DFT results

* nitratine (sodium nitrate) in R-3c, No. 167, F replacing O, dopant: F, 16.7%: r²SCAN unit-cell edge length a 5.144 Å, lattice constant c 16.54 Å, average distance from the dopant site to its nearest neighbor 2.122 Å, ΔV_atom/V_atom 4.978 %
* Co1 Ge1 Ru1 Si1 in P21, No. 4, (100) facet, 4.6-Å-thick slab: PBEsol DOS within ~0.2 eV of EF 0.757 states/eV per atom, DOS spin polarization near EF -29.00 %, largest atomic spin magnetic moment 0.440 μB
* InGaAlN3 in Cm, neutral Al vacancy (site 1 of 2), 24-atom cell: PBE calculated electronic gap between occupied and empty levels 0.000 eV
* Ge6 S5 Te1, nanosheet: LDA electron affinity χ 3.54 eV
* BeZn2S3 in P3m1, (11-20) surface, 7.3 Å film: PET-MAD-S 1.6 (machine-learned potential) E_surf 0.49 J m⁻²
* Bi2TaSbO8 in Immm: PBE crystallographic density Dx 8.015 g/cm^3, mean nearest-neighbour distance 2.052 Å, unit-cell edge length a 6.594 Å, b-axis lattice constant 7.212 Å, lattice constant c 7.395 Å, mean Sb–neighbor distance (6 nearest neighbors) 2.060 Å
* Cd1 Lu2 S4 in I41/amd, No. 141, neutral vacancy on the S sublattice, supercell size: 28 atoms: PBE calculated width of the largest electronic gap close to EF 1.125 eV, calculated electronic gap between occupied and empty levels 1.125 eV [expt.: undoped Cd1 Lu2 S4 (Fd-3m): band gap 2.5 eV (powder, 300 K, optical)]
* GeSi11 in Cm, neutral Si vacancy (site 1 of 11), 36-atom cell: PBEsol largest atomic spin magnetic moment 0.000 μB